First-principles data

BaHfO₈Sb₂ (space group P-3m1, #164)
functional: DFT (PBEsol)
mean electron effective mass: 0.42 m_e

zinc-blende SiGe (space group F-43m)
functional: DFT (PBEsol)
remark: without LO-TO splitting
highest zone-center phonon frequency: 409 cm-1
expt.: Si0.5Ge0.5 (diamond-type random alloy, Fd-3m): highest zone-centre phonon 490 cm⁻¹ (film, 300 K, Raman scattering)

CuS₂Sc₅Se₆ (space group R3m, #160), -1% biaxial strain in the (0001) plane
functional: DFT (r2SCAN)
volume: 23.2 Å³/atom

Se₃Sn₂Te₃Ti (space group P3m1, #156)
functional: hybrid DFT (HSE06)
density of states within about 0.2 eV of the Fermi level: 0.126 states/eV per atom

ordered Rb₀.₅K₀.₅BaP (space group P-4m2, #115)
functional: DFT (PBEsol)
elastic constant C33: 47.96 GPa
elastic constant C44: 8.00 GPa
Poisson's ratio (Hill average): 0.311
longitudinal speed of sound in a polycrystal: 3.388 km/s
transverse speed of sound in a polycrystal: 1.775 km/s
elastic Debye temperature: 178.1 K

Ti2WAl2 (space group C2/m)
functional: DFT (PBEsol)
volume: 15.7 Å³/atom

F₆PbRe (space group R-3m, #166)
functional: TM
formation energy: -2.20 eV/atom

CoMoTiW (space group Imm2, #44), -0.5% uniaxial strain along [010]
functional: DFT (r2SCAN)
computed band gap: 0.00 eV